Computed values

With PBEsol, we obtain for La2In2Ge (space group Cmcm) (on the lattice of La2Al2Ge) a calculated electronic band gap of 0.00 eV.

With r2SCAN, we obtain for ordered PbS0.25Se0.5Te0.25 (space group F222, orthorhombic) (under biaxial strain of +3% in the (110) plane) a calculated electronic band gap of 0.27 eV.

With WC, we obtain for Ir7Zn (space group Fm-3m) a calculated electronic band gap of 0.00 eV.

Calculations on MgLa2MnO6 (space group R-3) with HSE06 yield a calculated electronic band gap of 3.99 eV.

With TM, we obtain for Mg4Sr4Ba (space group I4/mmm, tetragonal) a calculated electronic band gap of 0.00 eV.

With GW (G0W0 from PBE), we obtain for ordered Hf0.5Ti0.5O2 (space group P-4m2, tetragonal) a calculated electronic band gap of 3.95 eV. When Hf0.5Ti0.5O2 (orthorhombic, Pbcn) is measured, the optical gap is 3.42 eV (nanostructure, nanocrystalline sputtered film, allowed indirect transition, optical transmission).

Calculations on YRbO2 (space group R-3m, rhombohedral) with HSE06@PBE yield a calculated electronic band gap of 5.34 eV.

Calculations on VPt3 (space group Pm-3m) (+1% biaxial strain in the (001) plane) with r2SCAN-L yield a calculated electronic band gap of 0.00 eV.

With HSE06, we obtain for Ga3AuSc3Ge2 (space group P-62m, hexagonal) a calculated electronic band gap of 0.00 eV.

With HSE06, we obtain for HfAgCuRb2Te4 (space group C222, orthorhombic) a calculated electronic band gap of 2.18 eV.

Calculations on ordered Sn0.5Ge1.5Pb3 (space group Imm2, orthorhombic) with HSE06 yield a calculated electronic band gap of 0.00 eV.

Calculations on ordered GaI0.5Br0.5 (space group C2/m, monoclinic) with HSEsol yield a calculated electronic band gap of 1.08 eV.

With DD-RSH-CAM, we obtain for C4H8N10O8 (space group P-1, triclinic) (at 1 GPa) a calculated electronic band gap of 5.41 eV.

Calculations on GeHfS2Te2 (space group P-3m1, trigonal) with HSE06 yield a calculated electronic band gap of 0.00 eV.

Calculations on ordered Zr0.5Ti1.5CoNiGe2 (space group Pm, monoclinic) (at 1.5 GPa) with HSE06 yield a calculated electronic band gap of 0.00 eV.

Calculations on ZrS3 (space group P21/m) with rev-vdW-DF2 yield a calculated electronic band gap of 1.04 eV. Experimentally, ZrS3 (P21/m) has an optical gap of 2.08 eV (ZrSe3 type, single crystal, indirect exciton gap, E perpendicular to b, optical absorption).

Calculations on Pb3Si5C6Ge2 (space group P3m1) (on the lattice of Sn3Si5C6Ge2) with HSE06 yield a calculated electronic band gap of 0.00 eV.

Calculations on BiIn2Cu3 (space group Amm2, orthorhombic) with LAK yield a calculated electronic band gap of 0.00 eV.

Calculations on BeHg6Te7 (space group R3) with HSEsol yield a calculated electronic band gap of 0.41 eV.

With GW (G0W0 from r2SCAN), we obtain for iron(II) niobate (space group P4_2/mnm, tetragonal) (remark: doubtful) a calculated electronic band gap of 0.82 eV. In the lab, FeNb2O6 (columbite, Pbcn) shows an optical gap of 2.08 eV (Fe2+ to Nb5+ charge-transfer transition).

With HSE12, we obtain for Rh7Au (space group Fm-3m, cubic) a calculated electronic band gap of 0.00 eV.

Calculations on NiPdBa2Sb2 (space group P-6m2, hexagonal) with rev-vdW-DF2 yield a calculated electronic band gap of 0.00 eV.

With PBEsol+SOC, we obtain for MnIn3Co2S8 (space group R-3m, rhombohedral) a calculated electronic band gap of 0.00 eV.

Calculations on NiZr2S4 (space group Cm, monoclinic) (-1.5% [010] uniaxial strain) with GFN1-xTB (tight binding) (remark: doubtful: it relaxed to a cell whose proportions differ from the given one's by over 8%) yield a calculated electronic band gap of 0.29 eV.

With LDA, we obtain for hafnium indium carbide MAX phase a calculated electronic band gap of 0.00 eV. In the lab, Hf2InC (P63/mmc) shows a band gap of 0 eV (211 MAX phase, a metal, no gap).

With rMS-RPBEl, we obtain for TaPt3Se8 (space group C2/m) a calculated electronic band gap of 0.00 eV.

Calculations on PbMn3 (space group P4mm, tetragonal) with r2SCAN yield a calculated electronic band gap of 0.00 eV.

Calculations on Bi3PtNi (space group P2_1/m, monoclinic) (+1.5% [001] uniaxial strain) with HSE12s yield a calculated electronic band gap of 0.00 eV.

With HSE12, we obtain for niobium monocarbide (space group P-6m2, hexagonal) (+1.6% [0001] uniaxial strain, lateral dimensions fixed) a calculated electronic band gap of 0.00 eV. As measured, unstrained NbC (Fm-3m) has a band gap of 0 eV (a metal, no gap).

Calculations on Sc2SbO2 (space group I4/mmm) with BLYP yield a calculated electronic band gap of 0.00 eV.

Calculations on CsKTi2O12I2 (space group C2) with r2SCAN yield a calculated electronic band gap of 2.53 eV.

Calculations on TaNb6Co6 (space group R-3m) (+1.5% biaxial strain in the (10-10) plane) with PBEsol yield a calculated electronic band gap of 0.00 eV.